Co in No. 227 by EAM (force field) => average volume per atom 11.8 Å³/atom [observed: Co (Fm-3m): volume 11.13 Å³/atom (291 K, diffraction)]